First-principles data

Task: estimate the PBEsol result for Si.
Answer: computed E$_g$ 0.47 eV
In the lab, it shows a band gap of 1.11 eV (300 K).

Task: estimate the PBE result for the (1 1 0) surface of fcc Ca (#225) (13.5 Å slab).
Answer: computed E$_g$ 0.00 eV
In experiments on bulk Ca (fcc, Fm-3m), the band gap is 0 eV (a metal, no gap).

Q: What does PBE give for LaTiO$_3$ (#140)?
A: The computed E$_g$ is 0.00 eV.
As measured, LaTiO3 (orthorhombic perovskite, Pnma) has a band gap of 0.2 eV (Mott gap).

Q: What does LDA give for a 2D slab of rhombohedral Bi$_2$Se$_3$ (#166) (1-layer-thick film)?
A: The computed E$_g$ is 0.83 eV.
Measurements on Bi2Se3 (tetradymite-type layered, R-3m) find an optical gap of 0.82 eV (few layers, film, 2 layers, optical absorption).